HgSO4 [F-43m]
functional: MACE-MPA-0 (machine-learned potential)
volume: 26.3 Å³/atom
lab value: HgSO4 (Pmn21): volume = 12.65 Å³/atom (diffraction)

Zr₄Co₇Ge₆ [#229], +1% axial strain in the [110] direction
functional: PET-OMAD-S (machine-learned potential)
energy relative to the unstrained cell: 1.159 meV/atom
uniaxial stress, positive in tension: 2.653 GPa

MgZn₂O₃ [#156]
functional: GGA-PBEsol
electron effective mass: 0.22 m_e

InGaZnO4 [R3m], +1.6% biaxial strain in the (0001) plane
functional: GGA-PBE
strain normal to the (0001) plane: -1.525 %